First-principles data

According to PBEsol, NaNbO3 in R3m has a volume of 12 Å3/atom. Experiment gives NaNbO3 (Pbcm) a volume of 11.89 Å³/atom (diffraction). At the r2SCAN level, AlB2N3 in Cmc2_1 (under 12 GPa) (remark: doubtful) shows a directionally averaged hole effective mass (harmonic mean) of 1.111 m0.